DFT results

rhombohedral NaAsTe₂ in R3m | DFT (r2SCAN) | formation energy: -0.40 eV/atom
Ag2CuSiTe4 in I-42m | TM (remark: doubtful: it includes the strain energy of another functional's geometry) | formation energy: 0.05 eV/atom
orthorhombic Al₃Ga₃P₄Sb₂ in Pmm2 | DFT (PBEsol) | formation energy: -0.33 eV/atom
tetragonal AlCuPt₂ in P4/mmm | MS-PBEl | formation energy: -0.77 eV/atom
monoclinic GaNaGeSe₂S₂ in C2 | SCAN | formation energy: -0.74 eV/atom
Ba4Se3SI4 in C2 | PET-OMat-S (machine-learned potential) | formation energy: -1.64 eV/atom
trigonal Ga₃InP₃Sb in P3m1 | SCAN+rVV10 (remark: doubtful: it includes the strain energy of another functional's geometry) | formation energy: -0.26 eV/atom
tetragonal Au₂MoZr₃ in P4/mmm | DFT (LDA) (remark: doubtful: it includes the strain energy of another functional's geometry) | formation energy: -0.40 eV/atom
orthorhombic VTiZrO in Immm | rMS-RPBEl | formation energy: -1.17 eV/atom
monoclinic GaCsSe₂ in C2/c | SCAN+rVV10 | formation energy: -1.10 eV/atom
tetragonal HgAg₂GeS₄ in I4̄2m | DFT (PBEsol) | formation energy: -0.24 eV/atom
tetragonal PtSr₃O₄ in I4/mmm | DFT (LDA) | formation energy: -2.49 eV/atom
cubic TlRhNbLi in F4̄3m | PET-MAD-S 1.6+D3(BJ) (machine-learned potential) | formation energy: -0.17 eV/atom
rhombohedral K₃TeO₃F₃ in R3 | DFT (PBEsol) | formation energy: -2.01 eV/atom
KCdYF6 in P312 | DFT (PBEsol) | formation energy: -3.14 eV/atom
rhombohedral Ag₂RhBa in R3̄m | hybrid DFT (HSE06) | formation energy: -0.05 eV/atom
triclinic SnIn₂Te₅ in P1 | DFT (LDA) | formation energy: -0.14 eV/atom
VTiRh6 in P4/mmm | SCAN+rVV10 (remark: doubtful: it includes the strain energy of another functional's geometry) | formation energy: -0.60 eV/atom
trigonal ordered ZrS₁.₅Te₀.₅ in P3m1 | DFT (LDA) (remark: doubtful: it includes the strain energy of another functional's geometry) | formation energy: -1.45 eV/atom
rhombohedral GaIr₃Y₂ in R3̄m | optB88-vdW (remark: doubtful: it includes the strain energy of another functional's geometry) | formation energy: -0.88 eV/atom
monoclinic K₂Te₅ in C2/m | r²SCAN+SOC (remark: doubtful: it includes the strain energy of another functional's geometry) | formation energy: -0.63 eV/atom
orthorhombic Al₃Cu₂AuZrSc₂ in Amm2 | r²SCAN+SOC | formation energy: -0.58 eV/atom
orthorhombic Cu₃Ru in Cmmm | DFT (r2SCAN) | formation energy: 0.17 eV/atom
tetragonal InAu₂Ca in P4/mmm | hybrid DFT (HSE06) | formation energy: -0.50 eV/atom
tetragonal HgCs₂SiSe₄ in I4̄2m | PET-OMat-S (machine-learned potential) | formation energy: -0.76 eV/atom
orthorhombic ordered WSi₁.₇₅Ge₀.₂₅ in Imm2 | r²SCAN+SOC | formation energy: -0.22 eV/atom
orthorhombic Rh₃Ru in Cmmm | DFT (PBEsol) | formation energy: 0.03 eV/atom
rhombohedral PdBaH₆ in R3̄m | hybrid DFT (HSE06) | formation energy: -0.34 eV/atom
tetragonal silicon diselenide in I4̄2d | PET-OMAD-S (machine-learned potential) | formation energy: -0.41 eV/atom; vs experiment: SiSe2 (Ibam): formation enthalpy = -180 kJ/mol (298 K, thermochemical tables)
rhombohedral ordered In₀.₂Ga₀.₈As in R3m | PET-OMat-S (machine-learned potential) | formation energy: -0.29 eV/atom
Ti2Mo2C3N in Cmmm | BEEF-vdW | formation energy: -0.57 eV/atom
TiReSSe3 in P3m1 | DFT (PBEsol) (remark: doubtful: it includes the strain energy of another functional's geometry) | formation energy: -0.61 eV/atom